Experimentally, Mn2PrSi2 (I4/mmm) has a = 4.019, c = 10.551 Å (diffraction) and a density of 5.94 g/cm³ (ThCr2Si2 type, powder, 293 K, from lattice constants, neutron diffraction). According to DFT-PBEsol, Mn2PrSi2 (space group I4/mmm, No. 139) has an a-axis length of 3.897 Å, a c-axis length of 10.20 Å, a crystallographic density Dx of 6.580 g/cm3, an average distance from each atom to its closest neighbor of 2.480 Å and a mean separation ⟨d⟩ between silicon and its 5 closest neighbors of 2.374 Å.
In experiments on unstrained C (cubic, Fd-3m), a = 3.57 Å (298 K). In experiments on unstrained C (diamond, Fd-3m), the density is 3.5 g/cm³ (300 K). According to DFT-r2SCAN, cubic diamond (carbon) (-1.2% uniaxial strain along [111]) has an a-axis length of 3.550 Å, a crystallographic density Dx of 3.565 g/cm3, an average distance from each atom to its closest neighbor of 1.526 Å, a shortest C–neighbor distance in the first coordination shell of 1.526 Å, a largest C–ligand distance in the first coordination shell of 1.541 Å and an average lateral strain of 0.057 %.
At the DFT-r2SCAN level, In2O6TiZn (space group R3, No. 146) (-3% uniaxial strain along [0001]) shows an a-axis length of 5.343 Å, a c-axis length of 13.77 Å, a crystallographic density Dx of 6.419 g/cm3, an average distance from each atom to its closest neighbor of 1.973 Å, a shortest Zn–neighbor distance in the first coordination shell of 1.986 Å and a largest Zn–ligand distance in the first coordination shell of 1.986 Å.
According to DFT-r2SCAN, ordered InAs0.75Sb0.25 (space group R3m, No. 160) (-1% biaxial strain in the (0001) plane) has an a-axis length of 4.355 Å, a c-axis length of 43.42 Å, a crystallographic density Dx of 5.628 g/cm3, an average distance from each atom to its closest neighbor of 2.660 Å, a shortest As–neighbor distance in the first coordination shell of 2.634 Å and a largest As–ligand distance in the first coordination shell of 2.660 Å.
At the DFT-HSE06 level, AlAsSeZn (space group R3m, No. 160) shows an a-axis length of 4.022 Å, a c-axis length of 19.71 Å, a crystallographic density Dx of 4.443 g/cm3, an average distance from each atom to its closest neighbor of 2.442 Å and a mean separation ⟨d⟩ between arsenic and its 4 closest neighbors of 2.446 Å.
At the DFT-r2SCAN level, SrGeF6 (space group Fm-3m) (-2.4% biaxial strain in the (111) plane) shows an a-axis length of 8.383 Å, a crystallographic density Dx of 3.099 g/cm3, an average distance from each atom to its closest neighbor of 1.871 Å, a shortest F–neighbor distance in the first coordination shell of 1.797 Å, a largest F–ligand distance in the first coordination shell of 1.797 Å and a (111) out-of-plane strain of 3.685 %.
At the DFT-r2SCAN level, C2Sc3 (space group C2/m, No. 12) shows an a-axis length of 5.832 Å, a length of lattice vector b of 3.365 Å, a c-axis length of 8.489 Å, a crystallographic density Dx of 3.167 g/cm3, an average distance from each atom to its closest neighbor of 2.242 Å and a mean separation ⟨d⟩ between scandium and its 3 closest neighbors of 2.273 Å.
According to DFT-r2SCAN, CrO2Sn (space group P63/mmc, No. 194) (+1.5% biaxial strain in the (11-20) plane) has an a-axis length of 3.085 Å, a c-axis length of 13.29 Å, a crystallographic density Dx of 6.229 g/cm3, an average distance from each atom to its closest neighbor of 2.099 Å, a shortest Cr–neighbor distance in the first coordination shell of 2.021 Å and a largest Cr–ligand distance in the first coordination shell of 2.042 Å.
According to DFT-HSE06, Na2O2Zn (space group I4/mmm, No. 139) has an a-axis length of 3.406 Å, a c-axis length of 12.58 Å, a crystallographic density Dx of 3.263 g/cm3 and an average distance from each atom to its closest neighbor of 1.987 Å.
According to r2SCAN+rVV10, Sn2PtS3Se3 (space group Cm) (at 3 GPa) has an a-axis length of 19.00 Å, a length of lattice vector b of 3.680 Å, a c-axis length of 5.522 Å, a crystallographic density Dx of 6.588 g/cm3, an average distance from each atom to its closest neighbor of 2.506 Å and a shortest Pt–neighbor distance in the first coordination shell of 2.399 Å.
Experiment gives YAgSe2 (orthorhombic, AgErSe2 type, P212121) a density of 5.79 g/cm³ (X-ray density). At the DFT-r2SCAN level, YAgSe2 (space group P-3m1) shows an a-axis length of 4.076 Å, a c-axis length of 6.703 Å, a crystallographic density Dx of 6.108 g/cm3 and an average distance from each atom to its closest neighbor of 2.881 Å.
At the DFT-r2SCAN level, As2HfTi2Zr (space group I4mm, No. 107) (at 10 GPa) shows an a-axis length of 3.685 Å, a c-axis length of 14.54 Å, a crystallographic density Dx of 8.668 g/cm3, an average distance from each atom to its closest neighbor of 2.650 Å, a shortest Hf–neighbor distance in the first coordination shell of 2.703 Å and a largest Hf–ligand distance in the first coordination shell of 2.772 Å.
At the DFT-r2SCAN level, Ti4RuAlN2 (space group P-6m2) shows an a-axis length of 2.954 Å, a c-axis length of 13.34 Å, a crystallographic density Dx of 5.724 g/cm3 and an average distance from each atom to its closest neighbor of 2.243 Å.
At the DFT-r2SCAN level, AlCu4GaS6 (space group Cm, No. 8) (+1.2% biaxial strain in the (001) plane) shows an a-axis length of 6.544 Å, a length of lattice vector b of 11.30 Å, a c-axis length of 6.427 Å, a crystallographic density Dx of 4.081 g/cm3, an average distance from each atom to its closest neighbor of 2.266 Å and a shortest Al–neighbor distance in the first coordination shell of 2.261 Å.
According to DFT-r2SCAN, Ag2PtSc (space group P4/mmm, No. 123) (at 10 GPa) has an a-axis length of 3.853 Å, a c-axis length of 4.381 Å, a crystallographic density Dx of 11.63 g/cm3, an average distance from each atom to its closest neighbor of 2.725 Å and an avg. NN distance at the Ag site (12 neighbors) of 2.853 Å.
In the lab, CoO2Pd (R-3m) shows a = 2.831, c = 17.746 Å (delafossite 3R, hexagonal setting, powder X-ray diffraction). According to DFT-r2SCAN, CoO2Pd delafossite has an a-axis length of 2.826 Å, a c-axis length of 17.75 Å, a crystallographic density Dx of 8.006 g/cm3 and an average distance from each atom to its closest neighbor of 1.919 Å.